Simulation summary

PBE run on rock-salt AgF in Fm-3m finished: mean atomic volume = 15.9 Å³/atom [observed: volume = 14.89 Å³/atom (diffraction)]